DFT results

Crystal  Space group  System  Functional  Remark  Result  experiment
SnGe11  C2  In substituting for Ge (site 4 of 6), 1 in 22  HSE06  -  computed HOMO-LUMO gap 0.000 eV  -
SrSc₂S₄  Cmcm, orthorhombic  -  r2SCAN  -  V/N 22 Å³ per atom  SrSc2S4 (Pnma): volume 21.44 Å³/atom (diffraction)
orthorhombic LaInO₃  -  As at the O position (AsO) (3-fold site), 1 in every 24 substituted  r²SCAN+D3(BJ)-ATM  -  computed largest eigenvalue gap in the neighborhood of the Fermi level 1.435 eV; computed HOMO-LUMO gap 0.731 eV  -
Nb₂Ni₃Al  P6₃/mmc, hexagonal  -  MACE-MPA-0 (machine-learned potential)  -  heat of formation -0.4 eV/atom  -
RbHI₂  I4/mcm, tetragonal  -  PBEsol  -  C33 11.67 GPa; C44 4.13 GPa; max. Γ phonon freq. (computed cell) 942.9 cm^-1; Voigt-Reuss-Hill Poisson ratio ν_VRH 0.279; longitudinal sound velocity v_l (polycrystalline) 2.085 km/s; speed of sound (shear waves, polycrystal) 1.155 km/s  -
FeBi2  I4/mcm  (101) surface, 8.7 Å film  PBEsol+DMFT  -  largest lasting magnetic moment of any d shell in the paramagnetic regime 2.258 μB; largest instantaneous d-shell magnetic moment 2.532 μB  -
Ag2Al2S3Se  C2  P substituting for S (site 1 of 2), 1 in 12  r2SCAN  -  lattice constant a 12.04 angstrom; unit-cell parameter b 5.768 angstrom; unit cell dimension c 5.814 angstrom; doped-site bond distance d_avg, averaged over the 4 nearest neighbours 2.378 angstrom; relative change in mean atomic volume 0.266 %  -
Sb₆S₂Se₂Te₅  C2/m, monoclinic  sheet, layer number N = 1  HISS  doubtful: this k-mesh is coarse for a metal  VBM depth below vacuum 5.5 eV  -
Ag₁₁AuSn₄  Pmmm, orthorhombic  middle pair  HSE06  -  density of electronic states g(E) within roughly 0.4 eV on either side of the Fermi level 0.250 states/eV per atom  -
ordered InP₀.₅Sb₀.₅  Pm, monoclinic  neutral P vacancy (VP) (site 2 of 3), 24-atom supercell  r2SCAN  doubtful  net spin magnetisation per cell 0.333 μB; maximum site-projected spin moment 0.030 μB  -
ordered Ti₃Mo₀.₅W₁.₅Rh  I4mm, tetragonal  -  PET-OMat-S (machine-learned potential)  -  Hill-averaged shear modulus G_H 49.46 GPa; VRH Young's modulus 136.0 GPa; max. Γ phonon freq. (computed cell) 286.0 cm^-1; ΔE_mix vs. P4/mmm Ti₃Mo₂Rh and P4/mmm Ti₃W₂Rh -0.257 meV/atom; Voigt-Reuss-Hill Poisson ratio ν_VRH 0.375; longitudinal sound velocity v_l (polycrystalline) 4.946 km/s  -
Ba₈Mg  I4/mmm, tetragonal  (101) facet, thickness t = 9.0 Å  HSE06  doubtful: it includes the strain energy of another functional's geometry  E_surf 0.3 J/m2  -